LiNaRb2Se2 (space group P-4m2) by evGW@r2SCAN => calculated E_g 4.6 eV
SnSrNa2Cl6 (space group R3) by B3LYP+SOC => calculated E_g 5.1 eV
TiGe3O8 (space group C2/m), on the lattice of SnGe3O8 by rVV10 => calculated E_g 1.5 eV
Al2GaN3 (space group P-3m1) by B1WC => calculated E_g 4.2 eV; vs experiment: Al2GaN3 (alloy, P63mc): band gap = 4.87 eV (film, optical transmittance and reflectance)
alpha-tungsten diphosphide by LAK => calculated E_g 0.0 eV; vs experiment: WP2 (Cmc21): band gap = 0 eV (a metal, no gap)
SnTiS2Se2 (space group P3m1), at 2 GPa by TPSSh => calculated E_g 0.6 eV
Al2In2PAs3 (space group P-4m2) by HSE => calculated E_g 1.7 eV
Ta2Nb2MoP5 (space group P-6m2) by LDA+SOC => calculated E_g 0.0 eV